Computed values

Formula, Space group, Case, observed, Method, Remark, Highest Γ-point phonon frequency [1/cm]
TiSiC2, "R3m, no. 160", -, -, GGA-PBEsol, without LO-TO splitting, 753
AlCo2Nb, "P4/mmm, no. 123", -, -, SevenNet-0 (machine-learned potential), without LO-TO splitting, 272
AlGaP2, "P3m1, no. 156", -, -, PET-MAD-S 1.6+D3(BJ) (machine-learned potential), without LO-TO splitting, 443
rosiaite (lead metaantimonate), -, -, -, DFT-LDA, without LO-TO splitting, 642
Mo2CGe, "P-6m2, no. 187", -, -, SevenNet-l3i5 (machine-learned potential), without LO-TO splitting, 455
ZnBeS2, "P3m1, no. 156", -, -, SevenNet-0 (machine-learned potential), without LO-TO splitting, 527
L12 Cu3Pd, -, -0.8% equibiaxial strain in (001), -, GGA-PBEsol, without LO-TO splitting, 255
WSi, P-6m2, -, -, GGA-PBEsol, without LO-TO splitting, 412
Zn2MgTe3, "I-4m2, no. 119", -, -, PET-OMAD-S (machine-learned potential), without LO-TO splitting, 280
WSiC2, "P-4m2, no. 115", -, -, GGA-PBEsol, without LO-TO splitting, 717
NiCuAl2, P4/mmm, -, -, r2SCAN meta-GGA, without LO-TO splitting, 365
delafossite copper gallium oxide, "R-3m, no. 166", at 5 GPa, "CuGaO2 (rhombohedral delafossite, R-3m) at ambient pressure: highest zone-centre phonon = 729 cm⁻¹ (Raman spectroscopy)", GGA-PBEsol, without LO-TO splitting, 730
GaBP2, "P3m1, no. 156", -, -, PET-OMat-S (machine-learned potential), without LO-TO splitting, 685
Lu, P63/mmc, +2% biaxial strain in the (0001) plane, -, r2SCAN meta-GGA, without LO-TO splitting, 129
AlCuAg, "P3m1, no. 156", -, -, PET-OMat-S (machine-learned potential), without LO-TO splitting, 309
Hf2CN, "P4/mmm, no. 123", -, -, GGA-PBEsol, without LO-TO splitting, 558